r²SCAN gives FeNi (space group R-3m, #166) a maximum local moment m_max of 2.91 μ_B, a magnetisation μ_0M of 1.83 T, a magnitude of the spin polarization at the Fermi level of 71 % and a magnetic energy difference ΔE = E_other − E_FM (lowest-energy other order) of 73 meV per magnetic atom. Measurements on Fe0.5Ni0.5 (alloy, Fm-3m) find an ordered moment of 2.54 μB (single crystal, for Fe, 300 K, disordered, neutron scattering). Measurements on FeNi (Fm-3m) find a saturation magnetisation of 1.596 T (298 K).

r2SCAN+rVV10 gives Cs2NaCrBr6 (space group P-3m1, #164) a maximum local moment m_max of 2.87 μ_B, a magnetisation μ_0M of 0.00 T and a magnetic energy difference ΔE = E_other − E_FM (lowest-energy other order) of -2 meV per magnetic atom.

r²SCAN predicts that RbFe(OH)F3 (space group Pnma, #62) has a maximum local moment m_max of 3.91 μ_B, a magnetisation μ_0M of 0.00 T and a magnetic energy difference ΔE = E_other − E_FM (lowest-energy other order) of -149.8 meV per magnetic atom.

r2SCAN+U+rVV10 gives LiTl3MnCl6 (space group R-3m, #166) a maximum local moment m_max of 4.48 μ_B, a magnetisation μ_0M of 0.00 T and a magnetic energy difference ΔE = E_other − E_FM (lowest-energy other order) of -1 meV per magnetic atom.

r2SCAN+rVV10 gives GdClF (space group R3m, #160) (remark: the magnetic order is undecided) a maximum local moment m_max of 7.13 μ_B, a magnetisation μ_0M of 1.52 T and a magnetic energy difference ΔE = E_other − E_FM (lowest-energy other order) of 0.0 meV per magnetic atom.

r2SCAN+rVV10 predicts that TlCu2PdO4 (space group I4/mmm, #139) has a maximum local moment m_max of 0.50 μ_B, a magnetisation μ_0M of 0.00 T, a magnitude of the spin polarization at the Fermi level of 0.0 % and a magnetic energy difference ΔE = E_other − E_FM (lowest-energy other order) of -67 meV per magnetic atom.

r2SCAN+U predicts that VCO3 (space group R-3c, #167) has a maximum local moment m_max of 2.30 μ_B, a magnetisation μ_0M of 0.71 T and a magnetic energy difference ΔE = E_other − E_FM (lowest-energy other order) of 1 meV per magnetic atom.

r²SCAN gives RhRu(PO4)2 (space group C2/m, #12) (remark: the magnetic order is undecided) a maximum local moment m_max of 0.61 μ_B, a magnetisation μ_0M of 0.09 T and a magnetic energy difference ΔE = E_other − E_FM (lowest-energy other order) of 0.0 meV per magnetic atom.

r²SCAN gives TlFe4Te5 (space group Pmm2, #25) a maximum local moment m_max of 2.90 μ_B, a magnetisation μ_0M of 0.00 T, a magnitude of the spin polarization at the Fermi level of 0.0 % and a magnetic energy difference ΔE = E_other − E_FM (lowest-energy other order) of -24.9 meV per magnetic atom.

r²SCAN gives copper(II) hexafluorozirconate (CuZrF6) (space group P-1, #2) a maximum local moment m_max of 0.81 μ_B, a magnetisation μ_0M of 0.00 T and a magnetic energy difference ΔE = E_other − E_FM (lowest-energy other order) of -1 meV per magnetic atom.

r2SCAN+rVV10 gives vanadium trifluoride (VF3) (space group R-3c, #167) a maximum local moment m_max of 1.53 μ_B, a magnetisation μ_0M of 0.49 T and a magnetic energy difference ΔE = E_other − E_FM (lowest-energy other order) of 5 meV per magnetic atom.

r2SCAN+U predicts that iron difluoride (FeF2) (space group Imma, #74) has a maximum local moment m_max of 3.36 μ_B, a magnetisation μ_0M of 0.00 T and a magnetic energy difference ΔE = E_other − E_FM (lowest-energy other order) of -24 meV per magnetic atom. When FeF2 (amorphous) is measured, the saturation moment per atom is 1.3 μB (film, approximate; saturated at high field, below 21 K, magnetization). When FeF2 (rutile, P42/mnm) is measured, the ordered moment is 3.93 μB (single crystal, for Fe, high-energy nonresonant magnetic x-ray diffraction).

HSE06 gives Li4MnO4F (space group I-4, #82) a maximum local moment m_max of 1.56 μ_B, a magnetisation μ_0M of 0.23 T and a magnetic energy difference ΔE = E_other − E_FM (lowest-energy other order) of 1 meV per magnetic atom.

r2SCAN+U+rVV10 predicts that Tl3Fe2Br2Cl7 (space group C2/m, #12) has a maximum local moment m_max of 3.93 μ_B, a magnetisation μ_0M of 0.00 T and a magnetic energy difference ΔE = E_other − E_FM (lowest-energy other order) of -73.6 meV per magnetic atom.

r2SCAN+U gives NaMgMoF6 (space group P-31c, #163) (remark: the magnetic order is undecided) a maximum local moment m_max of 1.76 μ_B, a magnetisation μ_0M of 0.32 T and a magnetic energy difference ΔE = E_other − E_FM (lowest-energy other order) of 0.0 meV per magnetic atom.

r²SCAN predicts that Na5Li2Mn3Se10 (space group C2/m, #12) has a maximum local moment m_max of 3.39 μ_B, a magnetisation μ_0M of 0.22 T, a magnitude of the spin polarization at the Fermi level of 93 % and a magnetic energy difference ΔE = E_other − E_FM (lowest-energy other order) of 8 meV per magnetic atom.

r2SCAN+U gives Ba3Mn2MoO9 (space group R3m, #160) a maximum local moment m_max of 4.09 μ_B, a magnetisation μ_0M of 0.00 T and a magnetic energy difference ΔE = E_other − E_FM (lowest-energy other order) of -55 meV per magnetic atom.

r2SCAN+U predicts that AgVF7 (space group C2, #5) has a maximum local moment m_max of 0.48 μ_B and a magnetisation μ_0M of 0.00 T.

r²SCAN predicts that PaCo2Si2 (space group I4/mmm) has a maximum local moment m_max of 0.92 μ_B, a magnetisation μ_0M of 0.19 T, a magnitude of the spin polarization at the Fermi level of 21 % and a magnetic energy difference ΔE = E_other − E_FM (lowest-energy other order) of 27.3 meV per magnetic atom.

r²SCAN predicts that LaBeSi (space group P63/mmc, #194) has a maximum local moment m_max of 0.17 μ_B, a magnetisation μ_0M of 0.11 T, a magnitude of the spin polarization at the Fermi level of 32 % and a magnetic energy difference ΔE = E_other − E_FM (lowest-energy other order) of 15.2 meV per magnetic atom.

r2SCAN+U gives iron titanium trioxide (FeTiO3) (space group Cmcm, #63) a maximum local moment m_max of 3.50 μ_B, a magnetisation μ_0M of 0.00 T and a magnetic energy difference ΔE = E_other − E_FM (lowest-energy other order) of -11 meV per magnetic atom. Experiment gives FeTiO3 (ilmenite, R-3) an ordered moment of 4 μB (for Fe).

r2SCAN+rVV10 predicts that Cs3W2I9 (space group R3m, #160) has a maximum local moment m_max of 1.40 μ_B and a magnetisation μ_0M of 0.08 T.

r²SCAN gives V3SiB4 (space group R-3m) a maximum local moment m_max of 0.80 μ_B, a magnetisation μ_0M of 0.33 T, a magnitude of the spin polarization at the Fermi level of 8 % and a magnetic energy difference ΔE = E_other − E_FM (lowest-energy other order) of 14 meV per magnetic atom.

r2SCAN+U+rVV10 gives KVCl3 (space group Pnma, #62) a maximum local moment m_max of 2.43 μ_B, a magnetisation μ_0M of 0.00 T and a magnetic energy difference ΔE = E_other − E_FM (lowest-energy other order) of -100 meV per magnetic atom.